compound  symmetry  case  functional  remark  theoretical smallest direct gap [eV]  experiment
Ge4S3Se5  C2  -1% biaxial strain in the (001) plane  PBE0@PBE  -  3.516  -
W3MoS8  Imm2  -3% uniaxial strain along [100]  LDA  -  1.423  Mo0.25W0.75S2 (alloy, P63/mmc): optical gap = 1.9 eV (1 layer, reflectance contrast at room temperature)
BiScO3  R3c  at 5 GPa  GW (G0W0@PBEsol)  -  4.115  -
Zn6Se3TeS2  P2  -  GLLB-SC  -  1.009  -
ZnGeN2  P3m1  on the lattice of ZnSiN2  HSE06  -  0.726  unstrained ZnGeN2 (orthorhombic, Pna21): band gap = 3.3 eV
Mg2Zn2SeTe3  Pm  +3% biaxial strain in the (001) plane  B3LYP  -  1.911  -
CuTaS3  Pnma  -2% biaxial strain in the (001) plane  r2SCAN0  doubtful: the step to a band edge, which was taken from another method's bands, may not hold here  1.831  CuTaS3 (Pnma): optical gap = 1.0 eV (roughly, at an unstated temperature, by diffuse reflectance, on a powder)
BaMg2P2  P-3m1  +1.2% biaxial strain in the (10-10) plane  HSE06@PBE  -  2.463  -
Mo4SeTe7  Pm  -2.4% biaxial strain in the (001) plane, other dimensions held  SCAN  -  0.748  -
ScTlS2  P63/mmc  +1.8% shear strain between [0001] and [1-100]  HSE06  -  2.680  -
CsY2CAs  P4mm  +1% biaxial strain in the (001) plane  PBE  -  0.451  -
Pb3STe2  I4/mmm  -  LDA  -  0.253  -
PbO  -  ultrathin sheet, +1% biaxial strain in its plane  AM05  -  2.410  -
cubic ZrO2  -  -  PBEsol  -  3.647  ZrO2 (monoclinic, P21/c): smallest direct gap = 5.3 eV (electron energy loss spectroscopy)
w-BN  P63mc  -  HSE03  -  9.679  BN (hexagonal layered, P63/mmc): smallest direct gap = 6.36 eV (film, 300 K, photocurrent excitation spectroscopy)
GaAl2B2As5  Imm2  -1% uniaxial strain along [100]  HSE06  -  1.189  -